Q: What does HSE06 give for stannite Ag$_2$ZnGeSe$_4$?
A: The computed electronic band gap is 0.81 eV.

Task: estimate the PET-OMat-S (machine-learned potential) result for CoAg$_3$Au$_2$Sn$_8$ in Pm.
Answer: formation energy per atom -0.04 eV atom⁻¹

Task: estimate the r2SCAN result for PbCdTe$_2$ in P4/mmm.
Answer: average volume per atom 29.4 Å³/atom

Task: estimate the r2SCAN result for Cu7Sn in Fm-3m.
Answer: average volume per atom 12.8 Å³/atom

Task: estimate the MACE-MPA-0 (machine-learned potential) result for Re$_3$Si in Fm-3m.
Answer: bulk modulus B 393 GPa

Task: estimate the LDA result for SrTlO$_6$I in P312.
Answer: conduction-band effective mass 0.42 mₑ

Task: estimate the PET-MAD-S 1.6 (machine-learned potential) result for Pt$_3$Ag$_5$ in R-3m.
Answer: average volume per atom 16.4 Å³/atom

Task: estimate the PBEsol result for Hf$_8$Ru$_3$Zn in P4/mmm (remark: doubtful).
Answer: unit cell dimension c 21.21 Å

Task: estimate the r2SCAN result for Nb$_2$Al in I4/mmm.
Answer: C$_{13}$ 110.5 GPa, C$_{33}$ 226.1 GPa, C$_{44}$ 35.25 GPa, isotropic Poisson ratio (VRH) 0.359, polycrystalline P-wave velocity 5.717 km/s and transverse wave speed c$_T$ in a polycrystalline solid 2.683 km/s

Task: estimate the HSE12 result for Mo$_2$FePt$_9$ in P4/mmm (on the lattice of Cr2FePt9).
Answer: computed electronic band gap 0.00 eV

Task: estimate the PBEsol result for Ba$_2$PrRuO$_6$ in P4/mmm (+1.5% uniaxial strain along [100]).
Answer: unit cell dimension c 4.169 Å, mass density 6.961 g/cc, average nearest-neighbour interatomic distance 2.202 Å, minimum first-shell distance around Ru 1.982 Å, longest Ru bond length in the first coordination shell 2.084 Å and average transverse strain -0.447 %

Q: What does HSE06+D3 give for In4Te2SeS in R3m (+0.75% biaxial strain in the (0001) plane)?
A: The ε$_⊥$ (normal to the (0001) plane) is -0.678 %.

Q: What does HSEsol give for Gd$_3$S$_2$F$_4$ in I4/mmm (-3% uniaxial strain along [001])?
A: The magnetization M is 2.34 μB per atom.

Q: What does PBEsol give for W$_6$Os$_7$ in R-3m (on the lattice of W6Fe7)?
A: The average nearest-neighbour interatomic distance is 2.427 Å and the mean first-shell distance at the Os site is 2.549 Å.

Q: What does r2SCAN give for NbRu$_2$Al in P4/mmm (-1.5% biaxial strain in the (100) plane, other dimensions held)?
A: The average nearest-neighbour interatomic distance is 2.629 Å, the minimum first-shell distance around Al is 2.618 Å and the longest Al bond length in the first coordination shell is 2.618 Å.

Task: estimate the MS-PBEl result for HgSnZn$_2$Te$_4$ in C2/m.
Answer: density of states N(E) averaged over approximately E$_F$ ± 0.2 eV 0.250 states/eV per atom

In experiments on InSb (F-43m), the volume is 33.85 Å³/atom (diffraction).
Task: estimate the rev-vdW-DF2 result for InSb in P-6m2.
Answer: average volume per atom 28.2 Å³/atom

Q: What does AM05+SOC give for MnNi$_2$As in P4/mmm?
A: The magnetization M is 0.00 μB per atom.

Task: estimate the vdW-DF2 result for RuCo$_2$Ni$_2$ in C2/m.
Answer: density of states N(E) averaged over approximately E$_F$ ± 0.2 eV 1.591 states/eV per atom, degree of spin polarisation around E$_F$ -26.15 % and maximum site-projected spin moment 1.618 μ_B

Q: What does revTPSS give for SrAgAs in P-6m2?
A: The computed electronic band gap is 0.00 eV.

Q: What does HLE17 give for USbBi in P4/nmm?
A: The density of states N(E) averaged over approximately E$_F$ ± 0.2 eV is 1.114 states/eV per atom, the degree of spin polarisation around E$_F$ is 15.16 % and the maximum site-projected spin moment is 2.985 μ_B.

Task: estimate the HSE06+BSE result for LuAlH$_6$ in R-3m.
Answer: n(589 nm) with excitonic effects 2.844

Task: estimate the MACE-MPA-0 (machine-learned potential) result for CrTi$_3$C$_2$N$_2$ in P3m1.
Answer: average volume per atom 9.7 Å³/atom

Q: What does r2SCAN give for sodium hexafluoroiridate(IV) (Na$_2$IrF$_6$) in P-31m?
A: The cell parameter a is 5.444 Å, the unit cell dimension c is 4.627 Å, the mass density is 4.925 g/cc, the average nearest-neighbour interatomic distance is 2.021 Å, the minimum first-shell distance around Ir is 1.948 Å and the longest Ir bond length in the first coordination shell is 1.948 Å.

Q: What does r2SCAN give for CrNb$_4$ in I4/m?
A: The average volume per atom is 16.7 Å³/atom.

Q: What does HSE06+D3(BJ) give for C$_{12}$H$_{10}$P$_2$Te$_2$ in P1 (at 6 GPa)?
A: The computed lowest direct band-gap energy E$_{dir}$ is 1.055 eV.

Q: What does r2SCAN give for La$_4$RhAg$_3$ in Pmm2 (-2.25% biaxial strain in the (100) plane)?
A: The average volume per atom is 27.2 Å³/atom.

Q: What does HISS give for tungsten diarsenide (WAs$_2$) in C2/m?
A: The computed electronic band gap is 0.00 eV.

Task: estimate the r2SCAN result for Y$_3$Ru$_2$Zn$_4$ in C2/m.
Answer: average volume per atom 19.4 Å³/atom

Q: What does LDA give for C$_3$ClN in P2$_1$/m?
A: The computed electronic band gap is 3.84 eV.

Q: What does HSE06 give for Ru2B3 in P63/mmc?
A: The density of states N(E) averaged over approximately E$_F$ ± 0.2 eV is 0.145 states/eV per atom.

Q: What does r2SCAN give for K$_2$TaBr$_6$ in Fm-3m (+2.4% uniaxial strain along [110])?
A: The density of states N(E) averaged over approximately E$_F$ ± 0.2 eV is 0.979 states/eV per atom, the elastic strain energy is 1.043 meV/atom and the applied uniaxial stress (σ > 0 for tension) is 0.384 GPa.